rev-vdW-DF2 gives orthorhombic GaN in No. 42 a D_calc of 5.053 g/cm^3, an average nearest-neighbour interatomic distance of 1.856 Å, an a-axis lattice constant of 3.271 Å, a c of 5.477 Å and a mean Ga-site bond distance (CN = 3) of 1.858 Å. Measurements on GaN (hexagonal, P63mc) find a density of 6.07 g/cm³.
DFT-PBEsol predicts that cubic CoAl2O4 in No. 227 ((001) in-plane biaxial strain of +1.2%) has a maximum atom-resolved spin moment of 2.315 μ_B, a strain energy E_s of 2.214 meV atom⁻¹ and a mean in-plane normal stress in the tension-positive convention of 3.109 GPa. Experimentally, unstrained CoAl2O4 (spinel, Fd-3m) has an ordered moment of 1.9 μB (for Co, collinear, along [001]).
optB88-vdW gives trigonal Zr2Pt3S2Se8 in No. 164 (uniaxial [11-20] strain of +3.6%, laterally clamped) (remark: doubtful) a near-Fermi-level density of states (DOS, window half-width ≈ 0.4 eV) of 0.188 states/eV per atom.
GFN1-xTB (tight binding) gives hexagonal Ti3MoS8 in No. 187 (remark: doubtful: it relaxed to a cell whose proportions differ from the given one's by over 8%; without LO-TO splitting) a highest-frequency Γ mode without LO–TO splitting of 393 1/cm.
MACE-MPA-0 (machine-learned potential) gives ThAl2 in P6/mmm (+2.4% uniaxial strain along [0001]) a strain energy E_s of 2.533 meV atom⁻¹ and a uniaxial stress (tension positive) of 1.546 GPa.
PBE0@PBE gives a 2D sheet of In4Ga2Se5S (isotropic in-plane strain of -1.5%) (remark: doubtful) an ionization energy of 6.90 eV.
DFT-PBEsol predicts that a 2D sheet of FeTe (remark: doubtful: the cells may be in different spin or electronic states, so their differences needn't come from the stated change) has an a-axis lattice constant of 3.551 Å, an average nearest-neighbour interatomic distance of 2.528 Å and a distance between the outermost atomic planes of 3.646 Å.
PW91 predicts that Zr2CTl in P63/mmc has a near-Fermi-level density of states (DOS, window half-width ≈ 0.2 eV) of 0.309 states/eV per atom.
DFT-PBEsol gives monoclinic TaNb3N4 in No. 5 (C2 atomic arrangement with 38% mixed pairs) an enthalpy of formation of -1.38 eV atom⁻¹.
EAM (force field) predicts that monoclinic ZrTa2Mo in No. 10 (pressure: 10 GPa) has a V/N of 17.4 Å3/atom.
DFT-PBEsol gives HfSiO4 in F-43m a V/N of 23.1 Å3/atom. Experiment gives HfSiO4 (I41/amd) a volume of 10.73 Å³/atom (diffraction).
mBJ predicts that trigonal Cu2ScGaO4 in No. 164 (remark: doubtful) has a directionally averaged hole effective mass (harmonic mean) of 2.305 m0.
DFT-PBEsol gives cubic Ru in No. 225 a V/N of 13.4 Å3/atom. In experiments on Ru (P63/mmc), the volume is 13.55 Å³/atom (diffraction).
RPBE gives tetragonal TiTaCo6 in No. 123 (+1.2% uniaxial deformation along [100]) a V/N of 12.1 Å3/atom.
MACE-MPA-0 (machine-learned potential) predicts that tetragonal WMoO6 in No. 99 (remark: without LO-TO splitting) has a highest-frequency Γ mode without LO–TO splitting of 964 1/cm.
PBE+D3(BJ) predicts that trigonal AlB3N3P in No. 156 (pressure: 1 GPa) has a near-Fermi-level density of states (DOS, window half-width ≈ 0.2 eV) of 0.090 states/eV per atom.
r2SCAN+D3(BJ)-ATM+SOC predicts that Bi2Te3 in R-3m (-1.6% biaxial strain in the (0001) plane) has a strain energy E_s of 3.557 meV atom⁻¹ and a mean in-plane normal stress in the tension-positive convention of -1.035 GPa.
DFT-PBE predicts that InGaPAs in R3m (+1.5% biaxial strain in the (0001) plane, other dimensions held) (remark: doubtful: so small a gap may close between the k-points) has a calculated band-gap energy of 0.04 eV.
MACE-MPA-0 (machine-learned potential) predicts that trigonal Zn2SeS in No. 156 (P3m1 atomic arrangement with 12% mixed pairs) has a V/N of 22.0 Å3/atom.
PW91 gives monoclinic CuCrO2 in No. 12 ((001) in-plane biaxial strain of -1%) a maximum atom-resolved spin moment of 2.658 μ_B. Measurements on CuCrO2 (R-3m) find an ordered moment of 2.8 μB (for Cr, give or take 0.2, the largest moment of an elliptical helix, at 5 K, by neutron diffraction, on a single crystal).
DFT (LDA) gives tetragonal Fe2PCl in No. 99 (+2% uniaxial deformation along [110]) a near-Fermi-level density of states (DOS, window half-width ≈ 0.2 eV) of 0.790 states/eV per atom, an average v_F of 2.247 10⁵ m/s, a spin polarization ratio near the Fermi energy of -28.94 % and a maximum atom-resolved spin moment of 2.013 μ_B.
B3LYP gives orthorhombic Hf2TiSnO8 in No. 71 (+1.5% uniaxial deformation along [010]) a calculated band-gap energy of 3.75 eV.
DFT-PBEsol predicts that rhombohedral ZnGeTe2 in No. 166 has an enthalpy of formation of -0.13 eV atom⁻¹.
DFT-PBEsol predicts that theta-TaN in P-6m2 (+0.8% uniaxial strain along [1-100]) has a lowest zone-centre optic mode frequency (negative when imaginary) of 523.2 1/cm.